DFT results

We ran r2SCAN on a neutral Sb-on-Te antisite (Sb$_{Te}$) (next to 2 Bi, 3 Li and 1 Sb) in BiLi$_2$SbTe$_4$ (space group P2/m) (32-atom cell, from the pure elements) and found that its defect formation energy is 1.26 eV.
When a neutral Al-on-In antisite (Al$_{In}$) in AlInScN$_3$ (space group C2/c) (36-atom cell) is calculated with r2SCAN, the average outward relaxation of the first-neighbor shell around the defect is -0.141 Å and the max. displacement of host atoms is 0.193 Å.
When a (1 0 0) slab of nickel monosilicide (NiSi) (space group Pmmn) (5.9 Å film) is calculated with MACE-MPA-0 (machine-learned potential) (remark: doubtful), the surface energy is 1.67 J/m².
We ran PBEsol on an As-on-O substitution (As$_{O}$) (4-fold site) in orthorhombic calcium zirconate (1 in 24) and found that its net magnetic moment of the simulation cell (spin only) is 1 μB and its largest atomic spin magnetic moment is 0.325 μB.
When a Li-on-Mg substitution (Li$_{Mg}$) in CuNiMg$_4$ (space group P4/mcc) (12.5% Li) is calculated with PBEsol+DMFT, the largest screened d-shell local moment in the paramagnetic phase is 0.027 μB and the instantaneous d-shell moment (maximum over sites) is 0.834 μB.
We ran r2SCAN+rVV10 on a neutral V-on-Mo antisite in VMoMn4 (space group F-43m) (24-atom cell) and found that its density of states within about 0.4 eV of the Fermi energy is 1.361 states/eV per atom.
We ran PET-OMAD-S (machine-learned potential) on Ag$_6$CaSr$_2$ (space group P6/mmm) and found that its Voigt–Reuss–Hill shear modulus is 17.78 GPa, its Young's modulus (Voigt–Reuss–Hill average) is 46.98 GPa, its elastic modulus C$_{11}$ is 90.32 GPa, its elastic modulus C$_{12}$ is 56.43 GPa, its elastic modulus C$_{13}$ is 27.79 GPa and its elastic modulus C$_{33}$ is 41.31 GPa.
When GaPd$_2$LaMg (space group I$\bar{4}$m2) is calculated with HSE06, the density of states within about 0.4 eV of the Fermi energy is 0.477 states/eV per atom.
We ran r2SCAN on Se substituting for S in Zr2S (space group P-3m1) (1 in 9) and found that its density of states within about 0.4 eV of the Fermi energy is 0.426 states/eV per atom.
When neutral interstitial Sr (Sr$_{i}$) in AlIn$_2$Sr$_2$ (space group C2/m) (30-atom cell) is calculated with HSE06, the density of states within about 0.4 eV of the Fermi energy is 0.310 states/eV per atom.
We ran r2SCAN+rVV10 on the Cu$_4$Mg$_2$Ca (1 0 0) surface (space group I4/mmm) (16.4 Å film) and found that its work function is 4.14 eV.
When the GaIn$_2$As$_2$Sb (10$\bar{1}$0) surface (space group P$\bar{3}$m1) (6.8 Å film) is calculated with PBEsol (remark: doubtful), the density of states within about 0.2 eV of the Fermi energy is 0.438 states/eV per atom.
We ran HSE06 on the (100) surface of α-Sr2VO4 (space group I4/mmm) (7.6 Å film) (remark: doubtful) and found that its work function is 2.88 eV.
We ran PBEsol on a neutral Mg-on-La antisite (Mg$_{La}$) in double perovskite La$_2$MgGeO$_6$ (30-atom cell) and found that its net magnetic moment of the simulation cell (spin only) is 1 μB and its largest atomic spin magnetic moment is 0.105 μB.
We ran r2SCAN on O substituting for F in Rb2ScAgF6 (space group I4/mmm) (1 in 18) and found that its net magnetic moment of the simulation cell (spin only) is 0.953 μB and its largest atomic spin magnetic moment is 0.481 μB.
When a (0 0 1) slab of lanthanum orthoantimonate (LaSbO$_4$) (space group I4$_1$/a) (5.8 Å film) is calculated with PBEsol, the theoretical lowest direct bandgap is 2.791 eV.
We ran HSEsol on a neutral Pt-on-Ir antisite (Pt$_{Ir}$) in Al$_5$PtCo$_2$Ir$_2$ (space group C2/m) (30-atom cell) and found that its density of states within about 0.4 eV of the Fermi energy is 0.216 states/eV per atom.
When CoHfSi (space group Pnma) is calculated with SOGGA11, the density of states within about 0.4 eV of the Fermi energy is 0.716 states/eV per atom.
When Mo$_3$NbS$_3$Se$_5$ (space group Cm) is calculated with GFN1-xTB (tight binding) (remark: doubtful: it relaxed to a cell whose proportions differ from the given one's by over 8%), the density of states within about 0.4 eV of the Fermi energy is 0.408 states/eV per atom.
When Cu substituting for Au in PdAuO2 (space group P63/mmc) (1 in 8) is calculated with r2SCAN, the energy of substitution is -0.53 eV.
When the (100) surface of SrPtAuAl5 (space group Imm2) (10.3 Å film) is calculated with vdW-DF2, the density of states within about 0.2 eV of the Fermi energy is 0.421 states/eV per atom.
We ran BLYP on RbVO3 (space group Pbcm) and found that its theoretical E$_g$ is 3.04 eV. When it is measured, the band gap is 3.1 eV (powder, 295 K, diffuse reflectance).
We ran r2SCAN on ordered VSe$_{0.5}$S$_{0.5}$ (space group Pmc2$_1$) and found that its mass density is 5.939 g/cc, its average nearest-neighbor distance is 2.367 Å, its lattice constant a is 3.300 Å, its unit cell dimension b is 5.870 Å, its unit-cell parameter c is 6.147 Å and its average distance from S to its 6 nearest neighbors is 2.511 Å.
When neutral Li in an interstitial position (Li$_{i}$) in CdPb$_5$S$_3$Se$_3$ (space group Pmm2) (24-atom cell, from the pure elements) is calculated with PBEsol, the defect formation energy is -0.29 eV.